C4H4ON2S (P-1): theory against experiment

Volume. Calculations give 10.4 Å³/atom with r2SCAN+rVV10. In the lab it is 10.69 Å³/atom (100 K, diffraction) and 10.68 Å³/atom (90 K, diffraction).